- tetragonal SrPbSe2 in P4/mmm: WC (remark: without LO-TO splitting) highest Γ-point phonon frequency 157 cm^-1
- Cr3Si-type Nb3Sb, P = 8 GPa: PET-OMAD-S (machine-learned potential) (remark: without LO-TO splitting) highest Γ-point phonon frequency 257 cm^-1; vs measured: Nb3Sb (Pm-3n) at ambient pressure: highest zone-centre phonon = 257 cm⁻¹ (single crystal, 283 K, Raman scattering)